{"formula": "CsCuZrSe3", "sg": "Cmcm, No. 63", "xc": "DFT-HSE06", "computed bandgap energy [eV]": 1.04}
{"formula": "SnGeO4", "sg": "Cmmm, No. 65", "xc": "DFT-HSE06", "computed bandgap energy [eV]": 2.97}
{"formula": "gamma-tantalum oxide nitride", "lab value": "band gap = 2.03 eV (powder, optical)", "xc": "DFT-r2SCAN", "computed bandgap energy [eV]": 2.63}
{"formula": "wurtzite-derived beryllium silicon nitride", "xc": "DFT-HSE06", "computed bandgap energy [eV]": 6.51}
{"formula": "MgHg2Se3", "sg": "Imm2, No. 44", "xc": "DFT-HSE06", "computed bandgap energy [eV]": 0.93}
{"formula": "CuHg2AlS4", "sg": "I-42m, No. 121", "xc": "DD-r2SCANH with spin-orbit coupling", "computed bandgap energy [eV]": 1.41}
{"formula": "caesium silver antimony bromide double perovskite", "sg": "Fm-3m, No. 225", "lab value": "band gap = 1.64 eV (double perovskite, indirect)", "xc": "DFT-HSE06", "computed bandgap energy [eV]": 1.48}
{"formula": "PZN (Pb3ZnNb2O9)", "sg": "Cm, No. 8", "xc": "G0W0 with spin-orbit coupling", "computed bandgap energy [eV]": 3.74}
{"formula": "Sr3Sn2O7", "sg": "Cmcm", "xc": "DD-r2SCANH with spin-orbit coupling", "computed bandgap energy [eV]": 5.41}
{"formula": "Sr3IrO6", "sg": "P21/c, No. 14", "xc": "DFT-HSE06", "computed bandgap energy [eV]": 1.96}
{"formula": "AgZn2F5", "sg": "Cmcm, No. 63", "xc": "DFT-HSE06", "computed bandgap energy [eV]": 3.42}
{"formula": "BeGa2O4", "sg": "R-3", "xc": "DFT-HSE06", "computed bandgap energy [eV]": 5.00}
{"formula": "Cu2AlBSe4", "sg": "I-4, No. 82", "xc": "r2SCANh", "computed bandgap energy [eV]": 2.58}
{"formula": "Ca3GaAs3", "sg": "Pnma, No. 62", "xc": "DD-r2SCANH with spin-orbit coupling", "computed bandgap energy [eV]": 1.14}
{"formula": "MgCd2O3", "sg": "P-3m1, No. 164", "xc": "HSEsol", "computed bandgap energy [eV]": 2.12}
{"formula": "Ba3Ga4O9", "sg": "P-1, No. 2", "xc": "PBE0", "computed bandgap energy [eV]": 5.42}
{"formula": "Ca2Pt2Ga", "sg": "C2/c, No. 15", "xc": "DFT-r2SCAN", "computed bandgap energy [eV]": 0.00}
{"formula": "YAu3Ga2", "sg": "C2/m, No. 12", "xc": "DFT-r2SCAN", "computed bandgap energy [eV]": 0.00}
{"formula": "RhPtZn3Sn2", "sg": "P63/mmc, No. 194", "xc": "DFT-r2SCAN", "computed bandgap energy [eV]": 0.00}
{"formula": "Cu2ZrSe3", "sg": "C2/m, No. 12", "xc": "DD-r2SCANH with spin-orbit coupling", "computed bandgap energy [eV]": 0.94}
{"formula": "CaNdYBeO5", "sg": "Pna21", "xc": "DD-RSH-CAM", "remark": "4f levels left out", "computed bandgap energy [eV]": 6.88}
{"formula": "CaIn2N2", "sg": "R-3m", "xc": "DFT-HSE06", "computed bandgap energy [eV]": 1.31}
{"formula": "Cd3BeTe4", "sg": "P-43m", "xc": "r2SCAN0", "computed bandgap energy [eV]": 2.99}
{"formula": "KZnAs", "sg": "P63/mmc, No. 194", "xc": "DFT-HSE06", "computed bandgap energy [eV]": 1.16}